Simulation summary

In the lab, SiC (F-43m) shows a highest zone-centre phonon of 797.5 cm⁻¹ (3C (zinc blende), 292 K, FTIR reflectance). At the r2SCAN+D4 level, 3C-SiC [F-43m] (remark: without LO-TO splitting) shows a highest zone-center phonon frequency of 803 cm⁻¹.
At the WC level, orthorhombic Sn3PbSe2Te2 [Fmm2] shows an energy of mixing from Pb2SeTe and Sn2SeTe in the Pmm2 structure of 6.078 meV/atom.
According to WC, Pd [R-3m] has a density of states within about 0.2 eV of the Fermi level of 2.269 states/eV per atom, a mean Fermi velocity of 2.329 10⁵ m/s and an energy relative to the fcc structure of 19.12 meV/atom.
At the LDA level, tetragonal Rb2ZrCl4Br2 [I4/m] shows a volume of 28 Å³ per atom.
According to HSE06, orthorhombic Ta2NbV3Mn6 [Cmmm] (ε_biax = +2% in the (010) plane) has a density of states within about 0.4 eV of the Fermi level of 0.207 states/eV per atom, an energy relative to the unstrained cell of 14.30 meV/atom and a mean in-plane stress, positive in tension of 8.756 GPa.
According to LDA, GeAs2S2Te2 [R3m] has a calculated band gap of 0.0 eV.
At the r2SCAN+SOC level, HfZr4Au [P4/mmm] shows a density of states within about 0.4 eV of the Fermi level of 1.056 states/eV per atom.
According to HSE06, Sc6SnSiO2 [Fm-3m] has a calculated band gap of 0.0 eV.
At the HSE06 level, tetragonal CuAuCdSiTe4 [I-4] shows a calculated smallest direct gap of 0.894 eV.
At the PBEsol+U level, CaPbMo2O8 [I-4] (remark: doubtful: it includes the strain energy of another functional's geometry) shows an energy of mixing from PbMoO4 and CaMoO4 in the I41/a structure of 8.349 meV/atom.
At the MACE-MPA-0 (machine-learned potential) level, tetragonal BaSr2Zn [P4/mmm] (remark: without LO-TO splitting) shows a highest zone-center phonon frequency of 96 cm⁻¹.
At the r2SCAN level, CaAgRhH6 [F-43m] (+1.5% uniaxial strain along [001]) shows a density of 4.920 g/cm³, a mean distance to the nearest neighbour of 1.834 Å, a shortest distance from Rh to its first shell of neighbours of 1.652 Å, a longest distance from Rh to its first shell of neighbours of 1.653 Å and a mean transverse strain of -0.436 %.
In experiments on In0.5Ga1.5O3 (alloy, monoclinic beta-Ga2O3 type (dominant), C2/m), the band gap is 4.55 eV (film). According to DD-r2SCANH, InGa3O6 [Cm] has a calculated band gap of 5.0 eV.
At the r2SCAN level, orthorhombic BeZnS2 [Pmn21] shows a formation energy of -1.1 eV per atom.
At the r2SCAN level, orthorhombic Ti3Ru [Cmcm] shows a density of states within about 0.2 eV of the Fermi level of 0.893 states/eV per atom.
At the PBEsol level, orthorhombic TiPdIn [Cmcm] shows a bulk modulus of 132 GPa.